In the lab, unstrained VPd3 (I4/mmm) shows a volume of 14.34 Å³/atom (diffraction). With MEAM (force field), we obtain for VPd3 (space group Pm-3m) (+0.5% (001) biaxial strain) an atomic volume of 15 Å^3/atom.

As measured, unstrained CsPbBr3 (Pnma) has a volume of 39.83 Å³/atom (diffraction). With DFT-HSE06, we obtain for beta-cesium lead bromide (+1.2% (001) biaxial strain) an atomic volume of 42 Å^3/atom.

Calculations on Sc2TeS (space group R3m) (+1% biaxial strain in the (10-10) plane) with PET-OMat-S (machine-learned potential) yield an atomic volume of 22 Å^3/atom.

Calculations on Cd4Se3Te (space group Cm) with vdW-DF-cx yield an atomic volume of 30 Å^3/atom.

Calculations on SrCaSe4 (space group P4/nbm) with PET-OMAD-S (machine-learned potential) yield an atomic volume of 25 Å^3/atom.

Calculations on MnHg3Se4 (space group P-43m) (-0.5% (111) biaxial strain) with DFT-PBEsol yield an atomic volume of 27 Å^3/atom.

Experiment gives unstrained CdO (Fm-3m) a volume of 12.94 Å³/atom (diffraction). With vdW-DF3-opt2, we obtain for B1 cadmium oxide (-1% (001) biaxial strain) an atomic volume of 13 Å^3/atom.

Experimentally, C2H6Zn (P21/c) has a volume of 10.61 Å³/atom (150 K, diffraction). Calculations on C2H6Zn (space group P21/c) with rVV10 yield an atomic volume of 10 Å^3/atom.